Calculated properties

rSCAN predicts that CoRhNi4Si6 (space group I4/mmm) has a density of states within about 0.4 eV of the Fermi level of 0.468 states/eV per atom.
r²SCAN+SOC gives Hf5Sn4 (space group P63/mcm) a density of states within about 0.4 eV of the Fermi level of 0.495 states/eV per atom.
PBEsol predicts that V6WMo (space group P4/mmm) has a density of states within about 0.4 eV of the Fermi level of 1.361 states/eV per atom.
rMS-RPBEl predicts that an ultrathin sheet of copper(II) carbodiimide (space group Cmcm) (1 layer) has a density of states within about 0.4 eV of the Fermi level of 0.306 states/eV per atom.
PBEsol gives a neutral vacancy on the W sublattice (site 3 of 4) in Ta2NbW4 (space group Cm) (28-atom cell) a density of states within about 0.4 eV of the Fermi level of 0.735 states/eV per atom.
r²SCAN-L predicts that BaMg6Al2 (space group P4/mmm) has a density of states within about 0.4 eV of the Fermi level of 0.409 states/eV per atom.
r²SCAN gives a substitutional Au impurity at the W site in orthorhombic tungsten diphosphide (25% Au) a density of states within about 0.4 eV of the Fermi level of 0.305 states/eV per atom.
HSE06 predicts that MgLaPd (space group P-62m) has a density of states within about 0.4 eV of the Fermi level of 0.624 states/eV per atom.
AM05 predicts that the neutral Cu self-interstitial in CuNiIrS4 (space group Imma) (28-atom cell) has a density of states within about 0.4 eV of the Fermi level of 0.486 states/eV per atom.
BEEF-vdW gives L12 FePt3 (space group Pm-3m) (remark: not the ground state) a density of states within about 0.4 eV of the Fermi level of 1.079 states/eV per atom, a spin polarisation near the Fermi level of -41.55 % and a largest spin moment on one atom of 3.182 μB. As measured, it has an ordered moment of 3.3 μB (for Fe, neutron diffraction).
HSEsol predicts that a substitutional Bi impurity at the Sn site in AuSnAs (space group P3m1) (1 in 9) has a density of states within about 0.4 eV of the Fermi level of 0.422 states/eV per atom.
r²SCAN predicts that a neutral vacancy on the O sublattice in Fr5PtPoO2 (space group P4/mmm) (36-atom cell) (remark: doubtful: the average over energy may be far from the value at the Fermi level itself, and can even change the other way) has a density of states within about 0.4 eV of the Fermi level of 0.513 states/eV per atom.
rev-vdW-DF2 gives a substitutional Cu impurity at the Ni site in Co5NiS8 (space group F-43m) (1 in 4) a density of states within about 0.4 eV of the Fermi level of 0.636 states/eV per atom.
PBEsol predicts that Nb5Bi (space group C2/m) has a density of states within about 0.4 eV of the Fermi level of 0.833 states/eV per atom.
HSE06 predicts that La8GeSe7 (space group I4/mmm) has a density of states within about 0.4 eV of the Fermi level of 0.436 states/eV per atom.
LDA gives a neutral vacancy on the Y sublattice (site 2 of 3) in Y5SiSe5 (space group P-1) (33-atom cell) a density of states within about 0.4 eV of the Fermi level of 0.142 states/eV per atom.
HSE06 gives neutral interstitial C in Y5AgCu2 (space group I4/mcm) (32-atom cell) a density of states within about 0.4 eV of the Fermi level of 0.853 states/eV per atom.
HSE06 predicts that TiAlPt10P2 (space group I4/mmm) has a density of states within about 0.4 eV of the Fermi level of 0.297 states/eV per atom.
HSEsol gives Cr3Si-type Mo3Sn a density of states within about 0.4 eV of the Fermi level of 0.463 states/eV per atom.
r²SCAN gives Ce2Fe12P7 (space group P-6) a density of states within about 0.4 eV of the Fermi level of 0.707 states/eV per atom.
BEEF-vdW predicts that Zr6N2O (space group Pnnm) has a density of states within about 0.4 eV of the Fermi level of 0.704 states/eV per atom.
PBEsol gives Ca6O5F (space group C2/m) a density of states within about 0.4 eV of the Fermi level of 0.191 states/eV per atom.
HISS gives Zn substituting for Al in CoNi3Al4 (space group Cmmm) (6.25% Zn) a density of states within about 0.4 eV of the Fermi level of 0.198 states/eV per atom, a spin polarisation near the Fermi level of 8.01 % and a largest spin moment on one atom of 1.548 μB.
LDA predicts that a substitutional F impurity at the C site (site 2 of 2) in Ti4C3S (space group P63/mmc) (16.7% F) has a density of states within about 0.4 eV of the Fermi level of 0.429 states/eV per atom.